Compound & Space group & System & experiment & Functional & Remark & Result \\
\hline
tetragonal Cs$_{2}$NiO$_{2}$ & I4/mmm, no. 139 & - & - & r2SCAN meta-GGA & - & bulk modulus B$_{0}$ 26 GPa \\
orthorhombic Nb$_{5}$Ga & Cmmm, no. 65 & - & - & r2SCAN meta-GGA & - & magnetization M 0.00 μ_B/atom \\
tetragonal ScNi$_{4}$Ge$_{2}$ & P4$_{2}$/mnm, no. 136 & $\mathrm{N_{i}}$ defect & - & r2SCAN meta-GGA & - & binding energy (BE) of one additional N atom -0.42 eV; relaxation volume of one N interstitial 5.7 Å3; net cell magnetic moment change ΔM for one added N atom 0.00 μB \\
trigonal LaZrSbO$_{6}$ & P312, no. 149 & - & - & r2SCAN+rVV10 & - & bulk modulus B$_{0}$ 140 GPa \\
orthorhombic Tl$_{2}$Ag$_{2}$GeTe$_{4}$ & Fmm2, no. 42 & - & - & r2SCAN meta-GGA & - & magnetization M 0.00 μ_B/atom \\
rhombohedral Li$_{2}$Sm$_{2}$Zn$_{15}$ & R-3m, no. 166 & - & - & r2SCAN meta-GGA & - & G-modulus 48 GPa; Young's modulus of elasticity 121 GPa \\
SrYPd2 & P21/m & - & - & r2SCAN+rVV10 & - & calculated bandgap 0.00 eV \\
triclinic Ca$_{2}$ZrTiSi$_{2}$O$_{10}$ & P-1, no. 2 & - & - & r2SCAN+rVV10 & - & enthalpy of formation -3.43 eV/atom \\
GaSnO2 & R-3m & - & - & r2SCAN meta-GGA & - & G-modulus 62 GPa; Young's modulus of elasticity 163 GPa \\
Ca12Pd6ZnIn48 & Cmmm & no spin & - & r2SCAN meta-GGA & - & theoretical density 6.84 g/cm³; cohesive energy E$_{c}$ 2.91 eV/atom; N(E$_{F}$) 0.347 per eV per atom \\
orthorhombic NiIr$_{2}$ & Immm, no. 71 & - & - & r2SCAN meta-GGA & - & volume per atom 13.0 A^3/atom \\
orthorhombic YHf$_{3}$Ir$_{2}$ & Pmc2$_{1}$, no. 26 & (021) slab & - & r2SCAN meta-GGA & - & surface energy per unit area 1.79 J m⁻² \\
orthorhombic Mn$_{2}$Co$_{2}$GaGe & Pmc2$_{1}$, no. 26 & - & - & r2SCAN meta-GGA & - & theoretical density 8.07 g/cm³; ΔE vs. competing phases 72 meV/atom; cohesive energy E$_{c}$ 3.96 eV/atom; N(E$_{F}$) 0.46 per eV per atom \\
tetragonal V$_{7}$In & I4/mmm, no. 139 & - & - & r2SCAN meta-GGA & - & volume per atom 14.9 A^3/atom \\
orthorhombic Ba$_{2}$WO$_{5}$ & Pnma, no. 62 & - & band gap = 3.9 eV (powder, UV-vis diffuse reflectance) & G0W0 from r2SCAN & - & one-shot GW band gap 4.70 eV \\
SrCa2P2 & Pnma & - & - & HSE06 hybrid DFT & - & calculated E$_{g}$ (direct) 1.76 eV; calculated band gap in the presence of spin-orbit coupling 1.72 eV \\
Cs4Sc4NbP7S28 & P1 & - & - & HSEsol & - & magnetization M 0.00 μ_B/atom \\
orthorhombic Cu$_{2}$CdSnSe$_{2}$S$_{2}$ & Fmm2, no. 42 & neutral $\mathrm{V_{Cu}}$ defect & - & r2SCAN meta-GGA & - & vacancy-induced change in total magnetic moment 0.00 μB \\
orthorhombic SrCaSn & Pnma, no. 62 & - & - & HSE06 hybrid DFT & - & calculated bandgap 0.64 eV \\
tetragonal Zr$_{8}$C$_{4}$O & P-4m2, no. 115 & $\mathrm{He_{i}}$ defect & - & r2SCAN meta-GGA & - & net cell magnetic moment change ΔM for one added He atom 0.00 μB \\
chalcopyrite ZnSiAs$_{2}$ & - & - & smallest direct gap = 2.13 eV (chalcopyrite, 298 K), band gap = 1.7 eV (chalcopyrite, 300 K, direct), density = 4.7 g/cm³ (chalcopyrite) & r2SCANh & - & calculated E$_{g}$ (direct) 1.86 eV; calculated band gap in the presence of spin-orbit coupling 1.80 eV; theoretical density 4.72 g/cm³; ΔE vs. competing phases -109 meV/atom \\
orthorhombic La$_{2}$Pd$_{4}$Al$_{3}$ & Cmce, no. 64 & (010) slab & - & r2SCAN meta-GGA & - & surface energy per unit area 1.13 J m⁻² \\
rhombohedral TlDyS$_{2}$ & R-3m, no. 166 & - & - & r2SCAN+rVV10 & 4f moments left out & magnetization M 0.00 μ_B/atom \\
orthorhombic ZrTi$_{2}$Co & Cmcm, no. 63 & - & - & r2SCAN meta-GGA & - & elongation of the equilibrium morphology 1.01; degree of flatness of the equilibrium particle shape 1; surface area fraction of the dominant form on the equilibrium crystal shape 15 %; average surface energy γ$_{avg}$ of the Wulff particle 2.106 J m⁻²; 5 nm particle formation energy 0.113 eV/atom; Wulff shape sphericity Ψ 0.97 \\
cubic MnFeCoNi & F-43m, no. 216 & (110) slab & - & r2SCAN meta-GGA & - & electron work function 4.85 eV \\
orthorhombic YNiZn & Pnma, no. 62 & - & - & r2SCAN meta-GGA & - & volume per atom 17.6 A^3/atom \\
orthorhombic ScRuP & Pnma, no. 62 & (210) slab & - & r2SCAN meta-GGA & - & surface energy per unit area 1.77 J m⁻² \\
trigonal Hf$_{6}$CO$_{2}$ & P-31m, no. 162 & - & - & r2SCAN meta-GGA & - & theoretical density 13.22 g/cm³; ΔE vs. competing phases 90 meV/atom; cohesive energy E$_{c}$ 7.18 eV/atom; N(E$_{F}$) 0.72 per eV per atom \\
G-La2Si2O7 & P21/c & interstitial Ag & - & r2SCAN meta-GGA & - & binding energy (BE) of one additional Ag atom -2.95 eV; relaxation volume of one Ag interstitial 12.1 Å3; net cell magnetic moment change ΔM for one added Ag atom 1 μB \\
hexagonal HfBe$_{2}$ & P6/mmm, no. 191 & (11-22) slab & - & r2SCAN+rVV10 & - & surface energy per unit area 2.53 J m⁻² \\
hexagonal Ni$_{7}$Sn & P-6m2, no. 187 & (10-10) slab & - & r2SCAN meta-GGA & - & surface energy per unit area 1.59 J m⁻² \\
cubic GdNi$_{7}$O$_{12}$ & Im-3, no. 204 & - & - & r2SCAN+U & - & G-modulus 71 GPa; Young's modulus of elasticity 191 GPa \\